First-principles data

TaCoCuAl (#25) | DFT-LDA | volume per atom: 13 Å³/atom
A15 trivanadium silicide (#223) | SevenNet-l3i5 (machine-learned potential) | volume per atom: 13 Å³/atom [observed: volume = 13.30 Å³/atom (diffraction)]
Ir₃CoAl₆ (#156) | PET-OMat-S (machine-learned potential) | lowest zone-centre optic mode frequency (negative when imaginary): 68.58 cm^-1
PdAu (#166), +1.6% biaxial strain in the (0001) plane | PET-MAD-S 1.6 (machine-learned potential) (remark: without LO-TO splitting) | highest optical phonon frequency at Γ: 191 cm^-1
beta-tin Si (I41/amd) | optB88-vdW | average DOS within approximately ±0.2 eV of the Fermi level: 0.356 states/eV per atom | mean carrier speed at the Fermi energy: 12.64 10⁵ m/s | ħω_p (directional average): 10.38 eV | intraband plasma frequency ω_p (E ∥ ab): 10.30 eV | Drude plasma energy ħω_p along the c axis: 10.53 eV | orientationally averaged ρλ figure of merit: 6.382 10⁻¹⁶ Ω m²
hafnium diselenide (#205) | rVV10 (remark: doubtful: it includes the strain energy of another functional's geometry) | E − E_1T: 268.0 meV per atom
ordered PtS₀.₅Se₁.₅ (#8), -1.6% biaxial strain in the (100) plane | optB88-vdW | calculated band gap: 0.0 eV
Na₆MnCl₈ (#225), +3% uniaxial strain along [110], other dimensions held | MACE-MPA-0 (machine-learned potential) | E_strain: 2.211 meV per atom | stress along the uniaxial loading direction (positive for tension): 0.942 GPa
SnPbGe3SiN8 (Pm) | optB88-vdW | m_e*: 0.22 m₀
Ti₃TlC (#221) | DFT (PBEsol) | volume per atom: 15 Å³/atom
lithium osmate (#167), +3% biaxial strain in the (0001) plane | DFT (PBEsol) | average DOS within approximately ±0.2 eV of the Fermi level: 0.515 states/eV per atom | E_strain: 14.77 meV per atom | ⟨σ_∥⟩ (tension positive): 8.057 GPa
GeScInTe4 (Cmme) | PW91 (remark: doubtful: it includes the strain energy of another functional's geometry) | energy relative to the I-4m2 ordering: -5.847 meV per atom
TaSnS₃Se, 2D form, +2% biaxial strain in its plane | PET-MAD-S 1.6 (machine-learned potential) | E_strain: 7.121 meV per atom | mean in-plane stress (σ_xx + σ_yy)/2 (negative in compression): 1.436 N/m
ordered ZnGa₀.₅Al₁.₅O₄ (#8), -4.5% biaxial strain in the (010) plane, other dimensions held | MACE-MPA-0 (machine-learned potential) | E_strain: 59.17 meV per atom | ⟨σ_∥⟩ (tension positive): -22.46 GPa
ScAlTe₂H₂ (#25), at 8 GPa | DFT (PBE) (remark: doubtful: it relaxed to a cell whose proportions differ from the given one's by over 8%) | volume per atom: 16 Å³/atom
cubic potassium niobate | DFT (PBEsol) | lowest zone-centre optic mode frequency (negative when imaginary): -195.2 cm^-1 | mean electronic dielectric constant ε_∞: 6.532 | isotropically averaged refractive index n(λ → ∞): 2.556 | birefringence Δn (n_e − n_o): 0.000 [observed: electronic permittivity = 4.69; KNbO3 (Amm2): size of the birefringence = 0.1478 (single crystal); KNbO3 (amorphous): refractive index = 2.119 (barrier layer amorphised by He ion implantation, waveguide mode profiling)]
TiVO₄ (#119), started as F222 | DFT (PBE) | total magnetic moment per atom: 0.2 μ_B/atom
SnPbGe₂ (#25) | r2SCAN meta-GGA | average DOS within approximately ±0.2 eV of the Fermi level: 0.444 states/eV per atom | mean carrier speed at the Fermi energy: 9.627 10⁵ m/s
ZrSi2-type hafnium disilicide | DFT-LDA | volume per atom: 16 Å³/atom [observed: volume = 16.23 Å³/atom (diffraction)]
TiHfCN (#123), -2% biaxial strain in the (001) plane | AM05 | average DOS within approximately ±0.2 eV of the Fermi level: 0.265 states/eV per atom | mean carrier speed at the Fermi energy: 7.255 10⁵ m/s
WRu (#123) | r2SCAN meta-GGA | lowest zone-centre optic mode frequency (negative when imaginary): 141.7 cm^-1
wurtzite cadmium sulfide (#186), +2% biaxial strain in the (0001) plane | DFT (PBE) | lattice parameter a: 4.284 angstrom | c-axis length: 6.709 angstrom | mass density: 4.501 g/cm^3 | mean nearest-neighbor separation: 2.582 angstrom | distance from cadmium to the closest atom in its first coordination shell: 2.582 angstrom | d_max from Cd to its first coordination shell: 2.591 angstrom [observed: unstrained CdS (P63mc): a = 5.83 Å; unstrained CdS (greenockite, hexagonal, P63mc): density = 4.82 g/cm³]
Ni₄AgCoSn₂ (#160) | DFT (PBEsol) | total magnetic moment per atom: 0.1 μ_B/atom
Ag3PS3 (R3c), on the lattice of Ag3AsS3 | DFT (PBE) | m_e*: 0.48 m₀